[r2SCAN+D3(BJ)-ATM] RuSc6P2 (P-62m): V/N = 19 Å³/atom
[r2SCAN+D3(BJ)] SrV2PdS8 (P-3) (remark: without LO-TO splitting): top zone-centre optical mode = 535 cm⁻¹
[PBEsol] ordered Sc0.25Ga0.25Al0.5N (P2/m): lowest optical phonon frequency at Γ (imaginary shown as negative) = 152.9 cm⁻¹, average high-frequency dielectric constant = 7.343, polarization-averaged long-wavelength refractive index = 2.710
[rSCAN] Ag2InAu (P4/mmm): calculated bandgap energy = 0.0 eV
[M06-SX] wurtzite gallium phosphide (P63mc), -0.75% biaxial strain in the (10-10) plane: calculated bandgap energy = 2.2 eV [experiment: GaP (P63mc): band gap = 2.19 eV (nanostructure, film, 10 K, photoluminescence excitation)]
[LDA] AlInTlAgF6 (F-43m) (remark: doubtful): directionally averaged hole effective mass (harmonic mean) = 4.913 mₑ
[HSE06+D3] ordered Sr0.5Ca0.5I1.5Br0.5 (C2/m): Γ-point frequency of the computational cell's topmost phonon branch = 194.2 cm⁻¹, SrCaI4–SrCaBr4 mixing energy (P2/m endmembers as reference) = 1.503 meV atom⁻¹
[HSE06] zircon scandium vanadate, at 6 GPa: V/N = 11 Å³/atom [experiment: ScVO4 (I41/amd) at ambient pressure: volume = 11.79 Å³/atom (296 K, diffraction)]
[rMS-RPBEl] KInMo2O8 (P-3m1): formation energy per atom = -1.9 eV/atom
[N12] Cu2SnSiO6 (Pmm2) (remark: not the ground state): net spin moment = 0.2 Bohr magnetons per atom
[r2SCAN-L] ordered Ti2Mo0.5W0.5Al3 (C2/m): formation energy per atom = -0.4 eV/atom
[HSE06] Ga3V2Ti (Cmmm): bulk elastic modulus = 150 GPa